formula & symmetry & case & experiment & method & remark & result \\
\hline
ordered HfS$_{0.5}$Se$_{1.5}$ & No. 156 & - & HfS0.5Se1.5 (alloy, P-3m1): band gap 1.35 eV (300 K, optical absorption edge) & HSE06 & - & calculated lowest direct bandgap 2.020 eV \\
Ir3Co & Cmmm & +2.25% biaxial strain in the (001) plane, other dimensions held & - & GGA-PBE & - & electronic DOS in a window of about ±0.4 eV centered on the Fermi energy 1.230 states/eV per atom; largest local spin magnetic moment μ$_{spin}$ 1.611 μB \\
ScSbSe2Te & R3m & - & - & PBE+D3(BJ) & - & elastic stiffness coefficient c$_{33}$ 68.65 GPa; elastic stiffness coefficient c$_{44}$ 27.17 GPa; ν$_{VRH}$ 0.240 \\
Ba2SrZr3O9 & Amm2 & - & - & vdW-DF-cx & - & m$_e$* 0.51 m0 \\
NiFeB$_2$ & No. 31 & -2.4% isotropic strain within the (001) plane & - & GGA-PBE & doubtful & electronic DOS in a window of about ±0.2 eV centered on the Fermi energy 0.363 states/eV per atom \\
Mg3Zn5O8 & Pm & - & - & vdW-DF2 & - & calculated band gap 1.64 eV \\
ordered SrHf$_{0.5}$Zr$_{0.5}$O$_3$ & No. 53 & - & - & GGA-PBE & - & average volume per atom 14.1 Å³ per atom \\
ordered WGe$_{0.5}$Si$_{1.5}$ & No. 8 & +2% [001] uniaxial strain, lateral dimensions fixed & - & r²SCAN & - & calculated band gap 0.00 eV \\
ordered HfSSe$_{0.5}$Te$_{0.5}$ & No. 6 & - & - & PBE+D3(BJ) & - & cell parameter a 6.240 angstrom; lattice parameter b 3.573 angstrom; lattice parameter c 12.97 angstrom; crystal density 7.212 g/cm3; mean nearest-neighbour distance 2.593 angstrom; angle between the a and c axes of the conventional cell 91.40 ° \\
ordered W$_{0.5}$Mo$_{0.5}$S$_2$ & No. 187 & +3.6% [0001] uniaxial strain, lateral dimensions fixed & unstrained W0.5Mo0.5S2 (alloy, 2H, P63/mmc): smallest direct gap 1.94 eV (80 K, reflectance spectroscopy) & optB88-vdW & - & calculated lowest direct bandgap 1.452 eV \\
ordered InSb$_{0.75}$P$_{0.25}$ & No. 215 & - & - & r²SCAN & - & Hill shear modulus 23.61 GPa; VRH-averaged elastic modulus E 60.79 GPa; elastic stiffness coefficient c$_{11}$ 69.26 GPa; elastic stiffness coefficient c$_{12}$ 36.83 GPa; elastic stiffness coefficient c$_{44}$ 30.37 GPa; ν$_{VRH}$ 0.287 \\
strontium stannate & No. 221 & fixed SrTiO$_3$ cell & - & LDA & - & ν$_{VRH}$ 0.297; isotropic aggregate V$_P$ 8.234 km s⁻¹; polycrystalline transverse sound velocity 4.427 km s⁻¹; elastic-constant Debye temperature T$_D$ 652.4 K \\
Al$_2$Nb & No. 139 & - & - & GGA-PBE & - & electronic DOS in a window of about ±0.2 eV centered on the Fermi energy 0.712 states/eV per atom; mean Fermi speed 4.516 10⁵ m/s \\
strontium disilicide & No. 213 & -3% isotropic strain within the (111) plane & unstrained SrSi2 (P4132): a = 6.536 Å (single crystal, 295 K, single-crystal X-ray diffraction); unstrained SrSi2 (cubic, P4332): density 3.35 g/cm³ & r²SCAN & - & cell parameter a 6.443 angstrom; crystal density 3.576 g/cm3; mean nearest-neighbour distance 2.619 angstrom; shortest Sr–X distance (X in the first shell) 3.162 angstrom; longest Sr–neighbour distance in the first coordination sphere 3.416 angstrom; strain component in the direction normal to (111) 1.535 % \\
BAlAsN & No. 156 & - & - & LDA & - & frequency of the lowest Γ-point optical mode (negative values denote imaginary frequencies) 136.2 cm^-1 \\
SnBaO$_2$S & No. 123 & at 2 GPa & - & GGA-PBEsol & doubtful & electronic DOS in a window of about ±0.2 eV centered on the Fermi energy 0.091 states/eV per atom \\